Calculations on ordered Fe$_3$Sn$_{0.5}$Si$_{0.5}$ (space group P4/mmm) with PBEsol+DMFT yield a largest persistent d-electron local moment in the paramagnet of 2.382 μB and a largest unscreened (instantaneous) d-shell local moment of 2.624 μB.
With PET-MAD-S 1.6 (machine-learned potential), we obtain for MgZr2Au (space group P4mm) a K$_0$ of 76 GPa.
With DFT (PBEsol), we obtain for ordered Al$_{1.5}$Ga$_{0.5}$S$_2$Se (space group Cm) a K$_0$ of 29 GPa.
With DFT (PBEsol), we obtain for antiperovskite Sr3SnO (space group Pm-3m) (+2.4% biaxial strain in the (001) plane) a V/N of 27.4 A^3/atom.
With PET-MAD-S 1.6 (machine-learned potential), we obtain for Pt3Ag2Cu (space group P-3m1) (+2% uniaxial strain along [11-20]) (remark: without LO-TO splitting) a highest-frequency Γ mode without LO–TO splitting of 236 cm-1.
With hybrid DFT (HSE06), we obtain for Ag$_5$Pd (space group Cmmm) ((100) plane strained biaxially by +2.4%) (remark: without LO-TO splitting) a highest-frequency Γ mode without LO–TO splitting of 156 cm-1.
With DFT (r2SCAN), we obtain for HfMg$_2$O$_4$ (space group C2/m) ((100) plane strained biaxially by -2.25%) a strain energy of 10.88 meV atom⁻¹ and a mean in-plane stress σ$_∥$ (positive = tensile) of -6.090 GPa.
With B3PW91, we obtain for PdBaO$_3$ (space group P6$_3$mc) (+2.4% strain along [11$\bar{2}$0], no Poisson relaxation) a theoretical min. direct gap of 3.775 eV.
Calculations on orthorhombic BeSiN2 (space group Pna21) (at 10 GPa) with DFT (PBEsol) yield a static k value of 8.4.
Calculations on Zn$_2$AgAu$_2$La (space group P$\bar{3}$m1) (same cell size and shape as SrAu$_2$AgZn$_2$) with WC yield a DOS within ~0.2 eV of E$_F$ of 0.555 states/eV per atom.
With DFT (r2SCAN), we obtain for ordered Cd$_{0.5}$Mg$_{0.5}$S$_{0.75}$Se$_{0.25}$ (space group Pmm2) a maximum distance from Se to its first-shell neighbors of 2.633 Å.
Calculations on ordered Mg$_{0.5}$Cd$_{0.5}$Te$_{0.25}$S$_{0.75}$ (space group Cm) with r2SCAN+D3(BJ) (remark: doubtful: it includes the strain energy of another functional's geometry) yield an enthalpy of formation of -1.12 eV/atom.
Calculations on MgSn$_2$Pb$_2$Te$_5$ (space group R3m) with DFT (r2SCAN) (remark: without LO-TO splitting) yield a highest-frequency Γ mode without LO–TO splitting of 199 cm-1.
Calculations on B11 TiAu (space group P4/nmm) (+0.8% uniaxial strain along [001]) with hybrid DFT (HSE06) yield a V/N of 16.7 A^3/atom. As measured, unstrained TiAu (Pm-3m) has a volume of 17.23 Å³/atom (diffraction).
With DFT (PBEsol), we obtain for monoclinic Cu$_2$SiS$_3$ (space group Cc) (uniaxial strain ∥ [001]: +3.6%) (remark: doubtful) an average electronic part of the relative permittivity of 9.872 and a static refractive index n(0) averaged over directions of 3.142.
Calculations on GaNa$_3$P$_2$O$_8$ (space group C2/m) with HSE06+BSE yield an E$_b$ (lowest direct exciton) of 1.096 eV and a n$_{BSE}$(589 nm) of 1.687.
With EAM (force field), we obtain for Ta2CoAl3 (space group R-3m) (+1% uniaxial strain along [11-20]) (remark: doubtful: it relaxed to a cell whose proportions differ from the given one's by over 8%; without LO-TO splitting) a highest-frequency Γ mode without LO–TO splitting of 450 cm-1.
Calculations on In$_2$CdSiAs$_4$ (space group I$\bar{4}$2m) with PET-OMAD-S (machine-learned potential) (remark: without LO-TO splitting) yield a highest-frequency Γ mode without LO–TO splitting of 366 cm-1.
With DFT (PBEsol), we obtain for Zn$_3$Be$_2$Se$_3$Te$_2$ (space group R3m) a lowest Γ-point phonon frequency excluding acoustic modes (imaginary reported as negative) of 36.78 cm-1.
Calculations on InPbTe (space group C2/m) with rVV10 yield a V/N of 39.5 A^3/atom.
With DFT (PBEsol), we obtain for CdCa$_4$ (space group I4/m) a DOS within ~0.2 eV of E$_F$ of 1.079 states/eV per atom, a shear modulus (VRH average) of 9.57 GPa, a Young's modulus (Voigt–Reuss–Hill average) of 25.05 GPa, a c$_{11}$ of 31.33 GPa, a c$_{12}$ of 17.11 GPa and a c$_{13}$ of 15.48 GPa.
Calculations on NbNaSe$_3$ (space group R$\bar{3}$) with DFT (r2SCAN) yield an enthalpy of formation of -0.98 eV/atom.
Calculations on Na$_3$TeO$_4$Cl (space group P$\bar{4}$3m) with DFT (PBEsol) yield an enthalpy of formation of -1.46 eV/atom.
With DFT (r2SCAN), we obtain for CdZn$_2$PbSe$_2$Te$_2$ (space group Cm) an average electronic part of the relative permittivity of 8.787 and a static refractive index n(0) averaged over directions of 2.964.
With r2SCAN+SOC, we obtain for L12 CoNi$_3$ ((001) plane strained biaxially by +1.6%) (remark: doubtful: the cells may be in different spin or electronic states, so their differences needn't come from the stated change) a DOS within ~0.2 eV of E$_F$ of 1.153 states/eV per atom, a maximum site-projected spin moment of 2.018 μB and a maximum absolute local orbital moment of 0.083 μB. When unstrained CoNi3 (Fm-3m) is measured, the ordered moment is 1.9 μB (for Co, neutron diffraction).
With vdW-DF3-opt2, we obtain for calcium trisulfide (space group Aea2) an effective mass of electrons of 0.63 m0.
Calculations on ordered PbSe$_{0.25}$Te$_{0.75}$ (space group P4/mmm) with hybrid DFT (HSE06) yield a V/N of 33.4 A^3/atom.
With hybrid DFT (HSE06), we obtain for Ag5Cu (space group Pmmm) a lowest Γ-point phonon frequency excluding acoustic modes (imaginary reported as negative) of 38.05 cm-1.
Calculations on In$_2$Sc$_2$LuN$_5$ (space group Imm2) with DFT (PBEsol) (remark: doubtful) yield an effective mass of electrons of 0.81 m0.
Calculations on γ-P3N5 (space group Imm2) (at 4 GPa) with GLLB-SC yield a theoretical band gap E$_g$ of 5.06 eV. In the lab, P3N5 (amorphous) shows an optical gap of 5.1 eV (film, approximate value).
With DFT (PBEsol), we obtain for BaNa$_2$S$_2$ (space group I4/mmm) an enthalpy of formation of -1.37 eV/atom.
Calculations on Fr$_2$PI$_3$Br$_2$ (space group Cm) with PBE0 yield a theoretical band gap E$_g$ of 3.51 eV.